Calculations on TaWCu2 in Fm-3m, No. 225 with r2SCAN meta-GGA (remark: without LO-TO splitting) yield a highest phonon wavenumber at q = 0 (without LO–TO splitting) of 179 cm-1.

Calculations on IrO2 in P4_2/mnm, No. 136 with PET-OMAD-S (machine-learned potential) (remark: without LO-TO splitting) yield a highest phonon wavenumber at q = 0 (without LO–TO splitting) of 774 cm-1. Experimentally, IrO2 (P42/mnm) has a highest zone-centre phonon of 752 cm⁻¹ (rutile, A1g, highest of Raman-active modes only, Raman scattering).

With DFT (PBEsol), we obtain for TiHfCAs in P3m1, No. 156 (remark: without LO-TO splitting) a highest phonon wavenumber at q = 0 (without LO–TO splitting) of 591 cm-1.

Calculations on hcp Re (+3% biaxial strain in the (10-10) plane) with PET-MAD-S 1.6 (machine-learned potential) (remark: without LO-TO splitting) yield a highest phonon wavenumber at q = 0 (without LO–TO splitting) of 123 cm-1.

Calculations on NiPtAl in I4mm, No. 107 with DFT (PBEsol) (remark: without LO-TO splitting) yield a highest phonon wavenumber at q = 0 (without LO–TO splitting) of 335 cm-1.

Calculations on MgZnO2 in P63mc with DFT (PBEsol) (remark: without LO-TO splitting) yield a highest phonon wavenumber at q = 0 (without LO–TO splitting) of 632 cm-1.

Calculations on zinc-blende BeSe (at 3 GPa) with DFT (PBEsol) (remark: without LO-TO splitting) yield a highest phonon wavenumber at q = 0 (without LO–TO splitting) of 536 cm-1. In the lab, BeSe (F-43m) shows a highest zone-centre phonon of 501 cm⁻¹ (film, Raman scattering).

With DFT (PBEsol), we obtain for Hf2TiZrN4 in I-4m2 (remark: without LO-TO splitting) a highest phonon wavenumber at q = 0 (without LO–TO splitting) of 561 cm-1.

With DFT (PBEsol), we obtain for KO3Br in R3m, No. 160 (remark: without LO-TO splitting) a highest phonon wavenumber at q = 0 (without LO–TO splitting) of 770 cm-1.

Calculations on rock-salt RbI (at 1 GPa) with PET-OMAD-S (machine-learned potential) (remark: without LO-TO splitting) yield a highest phonon wavenumber at q = 0 (without LO–TO splitting) of 85 cm-1. Experiment gives RbI (Fm-3m) a highest zone-centre phonon of 76 cm⁻¹ (film, far-infrared transmission).

Calculations on In4As3Sb in I-42m, No. 121 with PET-OMAD-S (machine-learned potential) (remark: without LO-TO splitting) yield a highest phonon wavenumber at q = 0 (without LO–TO splitting) of 215 cm-1.

With DFT (PBEsol), we obtain for β-tin Si in I4_1/amd, No. 141 (remark: without LO-TO splitting) a highest phonon wavenumber at q = 0 (without LO–TO splitting) of 328 cm-1. Experimentally, Si (diamond, Fd-3m) has a highest zone-centre phonon of 15.56 THz (Raman spectroscopy).

With PET-OMAD-S (machine-learned potential), we obtain for zinc-blende ZnS in F-43m, No. 216 (remark: without LO-TO splitting) a highest phonon wavenumber at q = 0 (without LO–TO splitting) of 278 cm-1. As measured, it has a highest zone-centre phonon of 278 cm⁻¹ (at 16 K, by Raman scattering).

With DFT (PBEsol), we obtain for CsK2Sb in Fm-3m, No. 225 (at 3 GPa) (remark: without LO-TO splitting) a highest phonon wavenumber at q = 0 (without LO–TO splitting) of 133 cm-1.

Calculations on BeHfSi in P63/mmc with DFT (PBEsol) (remark: without LO-TO splitting) yield a highest phonon wavenumber at q = 0 (without LO–TO splitting) of 692 cm-1.

Calculations on B3AlP4 in P3m1, No. 156 with PET-OMAD-S (machine-learned potential) (remark: without LO-TO splitting) yield a highest phonon wavenumber at q = 0 (without LO–TO splitting) of 737 cm-1.

Calculations on B2 CoAl in Pm-3m, No. 221 (+2.25% uniaxial strain along [110]) with r2SCAN meta-GGA (remark: without LO-TO splitting) yield a highest phonon wavenumber at q = 0 (without LO–TO splitting) of 357 cm-1.

With DFT (PBEsol), we obtain for cubic diamond (C) (at 12 GPa) (remark: without LO-TO splitting) a highest phonon wavenumber at q = 0 (without LO–TO splitting) of 1343 cm-1. In experiments on C (diamond, Fd-3m) at ambient pressure, the highest zone-centre phonon is 1332 cm⁻¹ (single crystal, Raman).

Calculations on WNbCSi in Pmm2 with PET-OMat-S (machine-learned potential) (remark: without LO-TO splitting) yield a highest phonon wavenumber at q = 0 (without LO–TO splitting) of 573 cm-1.

With DFT (PBEsol), we obtain for SnGeSi4 in I-4m2, No. 119 (remark: without LO-TO splitting) a highest phonon wavenumber at q = 0 (without LO–TO splitting) of 462 cm-1.

With DFT (PBEsol), we obtain for rock-salt KF (remark: without LO-TO splitting) a highest phonon wavenumber at q = 0 (without LO–TO splitting) of 183 cm-1. As measured, KF (Fm-3m) has a highest zone-centre phonon of 185.8 cm⁻¹.

Calculations on TaNbMo in P3m1 with PET-OMat-S (machine-learned potential) (remark: without LO-TO splitting) yield a highest phonon wavenumber at q = 0 (without LO–TO splitting) of 202 cm-1.

With DFT (PBEsol), we obtain for In2AlN3 in I-4m2 (+1.2% uniaxial strain along [001]) (remark: without LO-TO splitting) a highest phonon wavenumber at q = 0 (without LO–TO splitting) of 648 cm-1.

Calculations on Ti2VCN2 in I4mm, No. 107 with PET-OMAD-S (machine-learned potential) (remark: without LO-TO splitting) yield a highest phonon wavenumber at q = 0 (without LO–TO splitting) of 680 cm-1.